Measurements on unstrained AgAlO2 (P63/mmc) find a volume of 11.09 Å³/atom (diffraction). delafossite AgAlO2 (R-3m) (-1.6% uniaxial strain along [1-100]) was studied in SOGGA11, where its average volume per atom equals 11 Å³ per atom.
Mg2CuGaSe4 (C2) was studied in r2SCAN meta-GGA, where its average volume per atom equals 24 Å³ per atom.
Rh3Cr2 (I4/mmm) was studied in DFT (PBEsol), where its average volume per atom equals 13 Å³ per atom.
Within r²SCAN+D3(BJ), Sn3Hf2Se10 (C2/m) (under biaxial strain of +0.75% in the (001) plane) is found to have an average volume per atom of 26 Å³ per atom.
Within DFT (PBEsol), SnMg2Se4 (Fd-3m) (under biaxial strain of +1.6% in the (001) plane) is found to have an average volume per atom of 25 Å³ per atom.
C6H5BrN2 (P-1) was studied in r²SCAN+D3(BJ), where its average volume per atom equals 12 Å³ per atom.
TiSnPt2S8 (P2/m) was studied in rVV10, where its average volume per atom equals 20 Å³ per atom.
Within r2SCAN meta-GGA, Sn2Cu3Ni6Pd (P-3m1) is found to have an average volume per atom of 13 Å³ per atom.
W2CrSe4Te2 (P3m1) (at 4 GPa) was studied in rev-vdW-DF2, where its average volume per atom equals 21 Å³ per atom.
Ti2ZnO4 (Cmcm) was studied in DFT (PBEsol), where its average volume per atom equals 10 Å³ per atom.
RhSrBr6 (R-3m) was studied in SevenNet-0 (machine-learned potential), where its average volume per atom equals 35 Å³ per atom.
Within PET-MAD-S 1.6+D3(BJ) (machine-learned potential), Ga2TeS (R3m) is found to have an average volume per atom of 26 Å³ per atom.
BiInKCs (R3m) (at p = 1 GPa) was studied in HSE06 hybrid DFT, where its average volume per atom equals 42 Å³ per atom.
Within r2SCAN meta-GGA, Tl2TeCl4Br2 (I4/mmm) is found to have an average volume per atom of 31 Å³ per atom.
Within DFT (PBEsol), NiCoFe8 (P3m1) is found to have an average volume per atom of 10 Å³ per atom.
Within HSE06 hybrid DFT, SnPtZn (F-43m) is found to have an average volume per atom of 20 Å³ per atom.
Within r2SCAN meta-GGA, Cd4SSe2Te (P-4m2) is found to have an average volume per atom of 29 Å³ per atom.
Within r2SCAN meta-GGA, AlLaF6 (Fm-3m) (uniaxially strained by -1% along [110]) is found to have an average volume per atom of 18 Å³ per atom.
rhombohedral SnCdO3 was studied in DFT (PBEsol), where its average volume per atom equals 13 Å³ per atom.
RhMnZr2 (P4/mmm) (P4/mmm site ordering, fraction of unlike pairs = 67%) was studied in r2SCAN meta-GGA, where its average volume per atom equals 17 Å³ per atom.
In2Sc6N (Fm-3m) (under biaxial strain of -1.5% in the (111) plane) was studied in r2SCAN meta-GGA, where its average volume per atom equals 20 Å³ per atom.
SnSeTe (P1) was studied in rev-vdW-DF2, where its average volume per atom equals 28 Å³ per atom.
Experiment gives C3H3BrO2 (Cmc21) a volume of 12.60 Å³/atom (291 K, diffraction). Within PBEsol+D4, C3H3BrO2 (Cmc2_1) is found to have an average volume per atom of 12 Å³ per atom.
Al2Sc2YN5 (C2/m) (under biaxial strain of -0.5% in the (001) plane) was studied in DFT (PBEsol), where its average volume per atom equals 11 Å³ per atom.